GGA-PBEsol predicts that the (010) facet of FeNiB₂ (space group Pmc2₁, No. 26) (slab thickness = 3.9 Å) (remark: doubtful) has a work function φ of 5.35 eV.
GGA-PBEsol gives the (010) facet of ordered Hf₀.₅Ti₀.₅Ge (space group Amm2, No. 38) (slab thickness = 5.7 Å) a density of states N(E) averaged over approximately EF ± 0.2 eV of 0.874 states/eV per atom.
SevenNet-0 (machine-learned potential) predicts that Ga₆BiPO₁₄ (space group R3m, No. 160) has a mean atomic volume of 12.1 Å^3/atom.
HSE06 gives the (11-20) surface of MgZnSe2 (space group R3m) (12.2 Å film) a calculated minimum direct band gap of 3.184 eV.
HSE06@PBE gives NaLiNb2O6 (space group R3) a calculated electronic band gap of 5.13 eV.
WC gives the (101̄0) facet of zinc(II) oxide (slab thickness = 11.2 Å) (remark: doubtful: it includes the strain energy of another functional's geometry) a surface energy of 0.99 J/m2.
GGA-PBEsol gives a Cu-on-Zn substitution (Cu_{Zn}) in alpha-PbO2-type zinc difluoride (25% Cu substitution) a net magnetic moment of the simulation cell (spin only) of 1 μ_B and a highest spin magnetic moment among all atomic sites of 0.719 μ_B.
r²SCAN gives the (112̄0) facet of La₂WO₆ (space group R3̄, No. 148) (slab thickness = 12.8 Å) an E_vac − E_VBM of 6.03 eV.
vdW-DF-C09 gives a nanosheet of 1T-titanium(IV) telluride (1-layer) a work function φ of 4.91 eV. When TiTe2 (1T-CdI2 type, P-3m1) is measured, the work function is 5.5 eV ((001) face, very-low-energy electron diffraction).
PBE+D3(BJ) predicts that 1T-HfS2 (space group P-3m1) (under +3% of biaxial strain in the (0001) plane) has an a-axis lattice constant of 3.706 Å and a unit cell dimension c of 5.689 Å. Experiment gives unstrained HfS2 (hexagonal, P-3m1) a = 3.63, c = 5.86 Å.
LDA predicts that the (010) facet of ordered GeS₀.₂Te₀.₈ (space group Cm, No. 8) (slab thickness = 4.1 Å) has an E_vac − E_VBM of 4.72 eV.
GGA-PBE predicts that the (112̄0) facet of AgAl (space group P6̄m2, No. 187) (slab thickness = 10.4 Å) has a surface energy of 0.83 J/m2.